{"formula": "Ti2Ir2Co2ZnAl", "sg": "P-4m2", "xc": "r²SCAN", "bulk elastic modulus [GPa]": 200}
{"formula": "tetragonal BiCa4Se2Cl", "sg": "I4/mmm, tetragonal", "xc": "HSE06", "bulk elastic modulus [GPa]": 41}
{"formula": "rhombohedral NiSrCl6", "sg": "R-3, rhombohedral", "xc": "r²SCAN", "bulk elastic modulus [GPa]": 29}
{"formula": "monoclinic GaMo2C", "sg": "C2/m, monoclinic", "xc": "MACE-MPA-0 (machine-learned potential)", "bulk elastic modulus [GPa]": 160}
{"formula": "tetragonal In4AgHf5", "sg": "P4/mmm, tetragonal", "xc": "PET-OMat-S (machine-learned potential)", "bulk elastic modulus [GPa]": 98}
{"formula": "cubic ZnPo", "sg": "Fm-3m, cubic", "xc": "r²SCAN", "bulk elastic modulus [GPa]": 54}
{"formula": "cubic Mg6Cr", "sg": "Fm-3m, cubic", "xc": "PBEsol", "remark": "not the ground state", "bulk elastic modulus [GPa]": 38}
{"formula": "tetragonal AlAg8", "sg": "I4/mmm, tetragonal", "xc": "EAM (force field)", "bulk elastic modulus [GPa]": 100}
{"formula": "SnO2", "sg": "I-42d", "xc": "HSE06", "bulk elastic modulus [GPa]": 16, "experimental value": "SnO2 (P42/mnm): bulk modulus = 203 GPa (polycrystal, ultrasonic)"}
{"formula": "hexagonal Sn2Ti3Zr3Ge", "sg": "P-62m, hexagonal", "xc": "PBEsol", "bulk elastic modulus [GPa]": 126}
{"formula": "cubic Pt3Ta", "sg": "Pm-3m, cubic", "xc": "r²SCAN", "bulk elastic modulus [GPa]": 284}
{"formula": "tetragonal AlCo2Ta2P", "sg": "I-42d, tetragonal", "xc": "SevenNet-0 (machine-learned potential)", "bulk elastic modulus [GPa]": 184}
{"formula": "rhombohedral TlTiBr6", "sg": "R-3, rhombohedral", "xc": "PBEsol", "bulk elastic modulus [GPa]": 19}
{"formula": "Nb2GeAs3", "sg": "P-4m2", "xc": "HSE06", "bulk elastic modulus [GPa]": 152}
{"formula": "tetragonal MgNi5As", "sg": "P4/mmm, tetragonal", "xc": "PET-OMat-S (machine-learned potential)", "bulk elastic modulus [GPa]": 141}
{"formula": "tetragonal Pd2Y2O5", "sg": "P42/m, tetragonal", "case": "on the lattice of Y2Co2O5", "xc": "PET-OMat-S (machine-learned potential)", "bulk elastic modulus [GPa]": 203}